Computed values

Q: What does r²SCAN+D3(BJ) give for InScGaB2N5 (Cm)?
A: The effective mass of electrons is 0.51 m_e.

Q: What does PBEsol+DMFT give for TiIrCo2 (P4/mmm)?
A: The theoretical band gap is 0.00 eV.

Task: estimate the HSE12s result for Ca2Mn2Ge2C (C2/m).
Answer: theoretical band gap 0.00 eV

Task: estimate the TPSSh result for NaCrTiS4 (Cm) (at 5 GPa).
Answer: net magnetic moment μ 0.43 Bohr magnetons per atom

Task: estimate the r2SCAN meta-GGA result for Pb5Si3 (P-43m).
Answer: lowest optical-branch frequency at the BZ center (negative for an imaginary mode) 21.39 cm^-1

Task: estimate the rev-vdW-DF2+SOC result for CrRh2Sn (I4/mmm) (uniaxially strained by +2% along [110]).
Answer: density of electronic states g(E) within roughly 0.4 eV on either side of the Fermi level 0.669 states/eV per atom, maximum local spin moment 2.861 μB and largest magnitude of the atomic orbital moment μL 0.023 μB

Task: estimate the r2SCAN meta-GGA result for Cs2MgCdBr6 (Fm-3m).
Answer: lowest optical-branch frequency at the BZ center (negative for an imaginary mode) 21.44 cm^-1

Task: estimate the PET-OMat-S (machine-learned potential) result for kotulskite (PdTe) (P6_3/mmc) (uniaxially strained by +2.4% along [1-100]).
Answer: mean atomic volume 22.2 Å^3/atom
As measured, unstrained PdTe (P63/mmc) has a volume of 21.17 Å³/atom (diffraction).

Task: estimate the SCAN+rVV10 result for FeIn (P6/mmm).
Answer: density of electronic states g(E) within roughly 0.2 eV on either side of the Fermi level 0.551 states/eV per atom, electron spin polarization in an energy window around EF -31.56 % and maximum local spin moment 2.535 μB

Q: What does r2SCAN meta-GGA give for Ba2ReH7 (Cm) (+1.6% biaxial strain in the (001) plane)?
A: The longest Re–X distance (X = first-shell neighbor) is 1.792 Å and the out-of-plane strain normal to (001) is -1.198 %.

Q: What does HSE06 hybrid DFT give for ordered Sc0.5In0.5N (Pmmn) (under 6 GPa pressure)?
A: The theoretical band gap is 2.98 eV.

Q: What does DFT (PBEsol) give for Hf2RuPd (Fm-3m)?
A: The B0 is 187 GPa.

Task: estimate the MACE-MPA-0 (machine-learned potential) result for Cs2NaAsBrCl5 (I4mm).
Answer: formation energy per atom -1.56 eV atom⁻¹

Q: What does DFT (PBEsol) give for In2Ga2NAs3 (R3m)?
A: The theoretical band gap is 0.00 eV.

Q: What does DFT (PBEsol) give for Mg2SiTe4 (I-42m)?
A: The formation energy per atom is -0.45 eV atom⁻¹.

Task: estimate the BLYP+U result for wolframite NiWO4 (-3% (100) biaxial strain) (remark: not the ground state).
Answer: net magnetic moment μ 0.33 Bohr magnetons per atom